Computed values

compound & space group & system & method & remark & result & experiment \\
\hline
Ag1 Al1 Nb12 Pt2 & P2/m & - & DFT-PBE & - & Nb-site bond length averaged over the 14 nearest neighbours 3.021 Å & - \\
Hg2 Pt1 & P4/mmm & -3% uniaxial strain parallel to [110] & DFT-r2SCAN & without LO-TO splitting & highest Γ-point phonon frequency 165 1/cm & - \\
L1₁-ordered PtCu & - & -1% uniaxial strain parallel to [0001] & DFT-PBE & - & cell volume per atom 14 Å^3/atom & - \\
Pb7SeTe6 & C2/m & - & DFT-PBEsol & doubtful & hole effective mass (harmonic mean over directions) 0.109 mₑ & - \\
Cu1 In2 & C2/m & - & LAK & - & density of electronic states g(E) within roughly 0.2 eV on either side of the Fermi level 0.313 states/eV per atom; average Fermi velocity 11.25 10⁵ m/s & - \\
NiO & Fm-3m & at 10 GPa & MACE-MPA-0 (machine-learned potential) & without LO-TO splitting & highest Γ-point phonon frequency 317 1/cm & NiO (Fm-3m): highest zone-centre phonon = 399 cm⁻¹ (at room temperature, by infrared reflectivity, on a single crystal) \\
C2 K2 Pd1 & P-3m1 & - & DFT-PBE & - & computed bandgap 1.4 eV & optical gap = 2.55 eV (at the absorption edge's inflection point, at an unstated temperature, by diffuse reflectance, on a powder) \\
Cd1 O3 S1 Zn3 & Pm & (001)-plane biaxial strain: +1.5% & PET-OMat-S (machine-learned potential) & without LO-TO splitting & highest Γ-point phonon frequency 506 1/cm & - \\
Al1 Au1 Co1 Ru1 & Pmmm & external pressure of 9 GPa & DFT-PBE & - & density of electronic states g(E) within roughly 0.2 eV on either side of the Fermi level 1.038 states/eV per atom; average Fermi velocity 2.417 10⁵ m/s; spin polarization around the Fermi energy -49.22 %; largest on-site spin moment 1.523 μB & - \\
Al1 Ga2 Lu1 O6 & R3 & - & MACE-MPA-0 (machine-learned potential) & - & cell volume per atom 11 Å^3/atom & - \\
cubic BaTiO$_{3}$ & - & - & DFT-HSE06 & - & computed lowest direct band-gap energy E$_{dir}$ 3.111 eV & band gap = 3.41 eV (thermal gap from high-temperature equilibrium conductivity (above 600 C), conductivity minimum vs PO2) \\
Mn1 Se1 & P6$_{3}$/mmc & (11-20)-plane biaxial strain: +3.6% & RPBE & not the ground state & net spin moment 2.1 Bohr magnetons per atom & - \\
In2 Ni1 Pd1 & C2/m & cell parameters taken from NiAuIn$_{2}$ & DFT-r2SCAN & - & density of electronic states g(E) within roughly 0.4 eV on either side of the Fermi level 0.452 states/eV per atom & - \\
Zn2SSe & R3m & at 3 GPa & DFT-HSE06 & - & computed bandgap 2.6 eV & - \\
Bi1 In2 Se4 & P4/nnc & - & DFT-PBEsol & - & cell volume per atom 30 Å^3/atom & - \\
fluorite-type NiSi$_{2}$ & - & external pressure of 4 GPa & DFT-PBE & - & cell volume per atom 13 Å^3/atom & NiSi2 (Fm-3m) at ambient pressure: volume = 13.17 Å³/atom (diffraction) \\